Benchmark for Pb2V5O12 (P2/c)

Volume. Calculations give 13.3 Å³/atom with r2SCAN+U. Measurements give 13.11 Å³/atom (diffraction).